DFT results

According to DFT (LDA), UCoGa5 (P4/mmm, #123) (+1% biaxial strain in the (001) plane) has an atomic volume of 16.2 A^3/atom. Experimentally, unstrained UCoGa5 (P4/mmm) has a volume of 17.21 Å³/atom (diffraction).